- Ca2SnGeF8 (P4mm), P = 3 GPa: LDA average volume per atom 12 A^3/atom
- TaNb7C8 (P2/m): MACE-MPA-0 (machine-learned potential) average volume per atom 11 A^3/atom
- Li2TaNbO6 (Amm2), -1.5% biaxial strain in the (100) plane: PBEsol average volume per atom 14 A^3/atom
- MgZnO2 (magnesium zinc oxide) (R-3m), -1% [0001] uniaxial strain: PBEsol+D3(BJ) average volume per atom 9 A^3/atom
- BaHfMoO6 (F-43m): PET-MAD-S 1.6 (machine-learned potential) average volume per atom 14 A^3/atom
- SnGeSi4N8 (Pm), -1.5% [001] uniaxial strain: PBEsol average volume per atom 12 A^3/atom
- Ca2TiSnO6 (P4mm): r2SCAN average volume per atom 12 A^3/atom
- GePb2O6 (C222): PBE average volume per atom 23 A^3/atom
- TiSi3C4 (P3m1), biaxial ε∥ = -0.8%, (0001) plane: PBE average volume per atom 11 A^3/atom
- Mo4SeTe7 (Pm), biaxial ε∥ = -0.8%, (001) plane: rev-vdW-DF2 average volume per atom 24 A^3/atom
- HoFe2Ga3 (Cmcm): PBE average volume per atom 16 A^3/atom
- Th2FeN3 (thorium iron nitride) (Immm): r2SCAN average volume per atom 14 A^3/atom
- CaZn2As2 (P-3m1): PBE average volume per atom 21 A^3/atom [lab value: volume = 21.03 Å³/atom (diffraction)]
- scandium aluminate (ScAlO3) (R3c), biaxial ε∥ = +1.6%, (0001) plane: LDA average volume per atom 10 A^3/atom [lab value: unstrained ScAlO3 (Pnma): volume = 9.30 Å³/atom (283 K, diffraction)]
- CoNi3Si8 (cobalt nickel silicide) (Cmmm), +1% [001] uniaxial strain: PBE average volume per atom 13 A^3/atom
- SnPb2Se2Te (P-3m1): PBE average volume per atom 31 A^3/atom